DFT results

niobium (under an applied pressure of 2 GPa) was studied in r²SCAN, where its bulk modulus B equals 188 GPa. When Nb (bcc, Im-3m) at ambient pressure is measured, the bulk modulus is 171 GPa.
Within MACE-MPA-0 (machine-learned potential), CdSnAs2 [P-4m2] is found to have a bulk modulus B of 46 GPa.
Within PET-OMAD-S (machine-learned potential), monoclinic Ge<sub>6</sub>SSe<sub>3</sub>Te<sub>2</sub> [No. 6] is found to have a bulk modulus B of 42 GPa.
cubic PtAl [No. 221] (same cell size and shape as NiAl) was studied in GGA-PBEsol, where its bulk modulus B equals 466 GPa.
rhombohedral InBP<sub>2</sub> [No. 160] was studied in PET-OMat-S (machine-learned potential), where its bulk modulus B equals 80 GPa.
orthorhombic iron disulfide [No. 58] (same cell size and shape as FeSe<sub>2</sub>) was studied in PET-MAD-S 1.6 (machine-learned potential), where its bulk modulus B equals 53 GPa. As measured, FeS2 (Pnnm) has a bulk modulus of 146.5 GPa (powder, high-pressure X-ray diffraction).
Within PET-OMat-S (machine-learned potential), Sn6Ge5Si [Cm] is found to have a bulk modulus B of 45 GPa.
Within GGA-PBE, Sc3InN4 [R-3m] is found to have a bulk modulus B of 189 GPa.
Within MACE-MPA-0 (machine-learned potential), hexagonal VFeB [No. 189] is found to have a bulk modulus B of 218 GPa.
TiCoPtCu [Pmmm] was studied in MACE-MPA-0 (machine-learned potential), where its bulk modulus B equals 201 GPa.
tetragonal NbZrWN<sub>3</sub> [No. 107] was studied in MACE-MPA-0 (machine-learned potential), where its bulk modulus B equals 335 GPa.
monoclinic FePtB [No. 8] was studied in MACE-MPA-0 (machine-learned potential), where its bulk modulus B equals 198 GPa.
Within CHGNet 0.3.0 (machine-learned potential), cubic AuIn<sub>2</sub> [No. 225] is found to have a bulk modulus B of 41 GPa.
Within SevenNet-l3i5 (machine-learned potential), hexagonal ordered InGa<sub>0.5</sub>Al<sub>0.5</sub>S<sub>3</sub> [No. 187] is found to have a bulk modulus B of 75 GPa.
Within LDA, tetragonal PbSnSe<sub>2</sub> [No. 123] is found to have a bulk modulus B of 59 GPa.
orthorhombic ordered Sn<sub>0.25</sub>Ge<sub>0.5</sub>Si<sub>0.25</sub>O<sub>2</sub> [No. 47] was studied in SevenNet-l3i5 (machine-learned potential), where its bulk modulus B equals 212 GPa.